Calculated properties

ordered ScGa$_{0.5}$Al$_{1.5}$ (R$\bar{3}$m, rhombohedral) by r2SCAN (remark: without LO-TO splitting) -> top optical phonon 458 cm⁻¹
B20 ruthenium monosilicide by LDA -> theoretical smallest direct gap 0.322 eV [observed: band gap 0.26 eV (electrical transport)]